Simulation summary

Q: What does MACE-MPA-0 (machine-learned potential) give for Ge7Si2C3 (Cm)?
A: The enthalpy of formation is 0.40 eV atom⁻¹.

Q: What does r²SCAN+rVV10 give for Ca2WTiO6 (C2/m)?
A: The density of states within about 0.2 eV of the Fermi energy is 0.338 states/eV per atom.

Q: What does PBEsol+D3 give for C10H6Tl2F4N4 (C2/m) (remark: doubtful: it includes the strain energy of another functional's geometry)?
A: The enthalpy of formation is -0.07 eV atom⁻¹.

Task: estimate the mBEEF result for RbBeAs (P63/mmc).
Answer: cell volume per atom 24.6 Å³/atom

Task: estimate the PET-MAD-S 1.6 (machine-learned potential) result for Mg2Ni3Si (R-3m) (-3% [0001] uniaxial strain).
Answer: E(ε) − E(0) 9.316 meV/atom and uniaxial stress (tension positive) -7.736 GPa

Q: What does LDA give for C10H24Cu2N4O8 (P-1) (remark: not the ground state)?
A: The maximum site-projected spin moment is 0.000 Bohr magnetons.

Task: estimate the PBEsol result for In3VO7 (R3m).
Answer: calculated minimum direct band gap 2.703 eV

Q: What does RPA@r²SCAN give for MgHfCo2 (Fm-3m)?
A: The enthalpy of formation is -0.17 eV atom⁻¹.

Task: estimate the r²SCAN+rVV10 result for PdPtSe2O6 (P-1) (-1% uniaxial strain along [001]).
Answer: cell volume per atom 14.9 Å³/atom

Task: estimate the r2SCAN result for MgHg3Se3Te (Amm2).
Answer: enthalpy of formation -0.50 eV atom⁻¹

Task: estimate the r2SCAN result for V5Ge3 (P63/mcm) (+1.5% biaxial strain parallel to (0001)) (remark: doubtful).
Answer: a 7.372 Å, unit-cell edge length c 4.929 Å, density ρ 6.766 g/cc, average nearest-neighbor distance 2.501 Å, min. Ge–1NN distance 2.513 Å and distance from germanium to the furthest atom in its first coordination sphere 2.969 Å
When unstrained V5Ge3 (D8_8 type, P63/mcm) is measured, a = 7.262, c = 4.953 Å (hot-pressed specimen with 38 at-% Ge, X-ray diffraction).

Q: What does PBEsol give for chalcopyrite AgInSe2 (I-42d) (+0.8% [001] uniaxial strain)?
A: The R(589 nm) is 32.20 %, the real refractive index (589 nm) is 3.005, the Im(ñ) at 589 nm is 1.300, the real refractive index (193 nm) is 1.676 and the Im(ñ) at 193 nm is 1.947.
When unstrained AgInSe2 (chalcopyrite, I-42d) is measured, the refractive index is 2.62 (at 10600 nm).

Task: estimate the PBEsol result for wurtzite MgSe (P63mc) (-2.25% uniaxial deformation along [1-100], cell otherwise fixed).
Answer: calculated band gap 2.64 eV
Experimentally, unstrained MgSe (zinc blende, F-43m) has a band gap of 4.05 eV (300 K).

Q: What does PBEsol give for MnFe4Pt15 (P4/mmm)?
A: The density of states within about 0.4 eV of the Fermi energy is 1.033 states/eV per atom, the spin polarisation of the electronic states near the Fermi level is -31.13 % and the maximum site-projected spin moment is 3.711 Bohr magnetons.

Task: estimate the GAM result for In2AlN2As (P3m1).
Answer: cell volume per atom 18.5 Å³/atom

Task: estimate the PBEsol result for Mn5Al6 (Immm).
Answer: cell volume per atom 13.3 Å³/atom

Q: What does HSE06 give for Cs2LiYI6 (Fm-3m) (+2% uniaxial strain along [110])?
A: The cell volume per atom is 43.9 Å³/atom.

Q: What does GW (G0W0@HSE06) give for S (C2/m) (at 4 GPa)?
A: The calculated band gap is 0.85 eV.
In experiments on S (native sulfur, Fddd) at ambient pressure, the band gap is 2.6 eV (approximate).

Task: estimate the HSE06 result for Mg3V2S8 (R-3m).
Answer: cell volume per atom 21.5 Å³/atom

Task: estimate the r2SCAN result for CrMnSb2O8 (Cmmm).
Answer: a 6.425 Å, unit-cell edge length b 6.749 Å, unit-cell edge length c 6.096 Å, density ρ 6.011 g/cc and average nearest-neighbor distance 1.974 Å

Task: estimate the r2SCAN result for wurtzite CdTe (P63mc) (+1.2% shear strain between [11-20] and [1-100]).
Answer: calculated band gap 1.18 eV
Experimentally, CdTe (P63mc) has a band gap of 1.47 eV (film, UV-Vis absorption).

Task: estimate the LDA result for ScHfCu4Ga2 (P4/mmm) (remark: doubtful: it relaxed to a cell whose proportions differ from the given one's by over 8%).
Answer: calculated band gap 0.00 eV

Task: estimate the HSE06 result for Hf2Zr2Al3 (P6/mmm) (-1% biaxial strain parallel to (0001)).
Answer: cell volume per atom 19.0 Å³/atom

Q: What does PBEsol give for Hf6PtSn (P-3) (+3% biaxial strain in the (0001) plane)?
A: The cell volume per atom is 20.6 Å³/atom.

Q: What does rMGGAC give for CdBiI (P21/m)?
A: The CBM effective mass is 0.41 mₑ.

Q: What does WC give for CaPb2S3 (I4/mmm)?
A: The reciprocal of the direction-averaged inverse hole effective mass is 0.194 mₑ.

Q: What does HSE06 give for Ti5SnGa2O2 (Amm2)?
A: The enthalpy of formation is -1.18 eV atom⁻¹.

Task: estimate the MACE-MPA-0 (machine-learned potential) result for Mg2MnPN4 (Fmm2).
Answer: arithmetic mean of the Voigt and Reuss shear moduli 73.41 GPa, VRH Young's modulus 190.5 GPa, ω_max(Γ) of the simulation cell 795.1 1/cm, Poisson's ratio (Hill) 0.298, aggregate compressional wave velocity V_P 8.574 km/s and transverse elastic wave velocity in the polycrystal 4.602 km/s

Task: estimate the r2SCAN result for Ti3Co2Au3 (P-62m) (under 4 GPa pressure).
Answer: a 6.794 Å, unit-cell edge length c 2.924 Å, density ρ 12.11 g/cc, average nearest-neighbor distance 2.561 Å, min. Co–1NN distance 2.507 Å and distance from cobalt to the furthest atom in its first coordination sphere 2.924 Å

Q: What does LAK give for a two-dimensional crystal of CrOCl (uniaxially strained in-plane by -0.5%, normal to a shortest lattice vector)?
A: The valence band maximum below the vacuum level is 6.71 eV.

Q: What does vdW-DF give for Hf2CrSi2 (C2/m) (no spin)?
A: The density of states within about 0.4 eV of the Fermi energy is 0.733 states/eV per atom.

Q: What does GFN1-xTB (tight binding) give for Ag6Cu (R-3)?
A: The single-crystal elastic constant C44 is 15.88 GPa, the Poisson's ratio (Hill) is 0.421, the aggregate compressional wave velocity V_P is 3.795 km/s, the transverse elastic wave velocity in the polycrystal is 1.405 km/s and the θ_D from elastic constants is 180.2 K.